Calculated properties

Q: What does GFN1-xTB (tight binding) give for Bi₃SbTe₆ (R3m) (ε_biax = -2% in the (0001) plane)?
A: The mean atomic volume is 29.7 Å³ per atom.

Q: What does PET-OMat-S (machine-learned potential) give for RuPtNi₄Si₆ (I4̄2m)?
A: The mean atomic volume is 13.7 Å³ per atom.

Q: What does PBEsol give for In2GaAlSb4 (P-4m2) (-1.2% biaxial strain in the (001) plane)?
A: The mean atomic volume is 31.3 Å³ per atom.

Q: What does PBEsol give for CSi₃ (P3m1) (uniaxially strained by -0.5% along [0001])?
A: The mean atomic volume is 14.4 Å³ per atom.

Task: estimate the PET-OMat-S (machine-learned potential) result for NiAuCu₂In₂ (P6̄m2).
Answer: mean atomic volume 16.5 Å³ per atom

Q: What does PET-OMat-S+D3(BJ) (machine-learned potential) give for Tl₈C₄Te₂SeS (R3m) (ε_biax = +1% in the (112̄0) plane)?
A: The mean atomic volume is 25.5 Å³ per atom.

Task: estimate the r2SCAN result for bridgmanite (MgSiO3) (Pnma) (at 2.5 GPa).
Answer: mean atomic volume 8.0 Å³ per atom
When MgSiO3 (Pnma) at ambient pressure is measured, the volume is 8.12 Å³/atom (diffraction).

Task: estimate the PBEsol result for IrAg (Cmmm).
Answer: mean atomic volume 15.3 Å³ per atom

Q: What does rev-vdW-DF2 give for C (R3̄m) (ε_biax = -1.2% in the (0001) plane)?
A: The mean atomic volume is 8.8 Å³ per atom.
As measured, unstrained C (Fd-3m) has a volume of 5.67 Å³/atom (293 K, diffraction).

Q: What does PBE give for cubic HfO₂ (at p = 6 GPa)?
A: The mean atomic volume is 10.8 Å³ per atom.
When HfO2 (Fm-3m) at ambient pressure is measured, the volume is 11.15 Å³/atom (diffraction).

Task: estimate the MACE-MPA-0 (machine-learned potential) result for Sc₂Ba₂CuO₆ (I4/mmm).
Answer: mean atomic volume 15.3 Å³ per atom

Q: What does MACE-MPA-0+D3(BJ) (machine-learned potential) give for K₂HgTiTe₄ (I4̄2m) (ε_biax = -1.5% in the (001) plane)?
A: The mean atomic volume is 32.0 Å³ per atom.

Q: What does PBE+D3(BJ) give for TaMoSe₄ (P6̄m2) (ε_biax = -0.75% in the (0001) plane)?
A: The mean atomic volume is 20.3 Å³ per atom.

Task: estimate the PBE result for Fe₆GaSn (P6̄m2) (spin polarisation off).
Answer: mean atomic volume 12.1 Å³ per atom

Q: What does PBE give for Na₃ScCl₆ (P2₁/c) (ε_biax = -0.8% in the (001) plane)?
A: The mean atomic volume is 24.4 Å³ per atom.

Q: What does MACE-MPA-0 (machine-learned potential) give for PdIrGe (P6₃/mmc)?
A: The mean atomic volume is 14.7 Å³ per atom.